{"formula": "V (vanadium metal)", "sg": "Im-3m", "xc": "r²SCAN", "volume [Å³ per atom]": 13.3, "experimental value": "volume 13.88 Å³/atom (diffraction)"}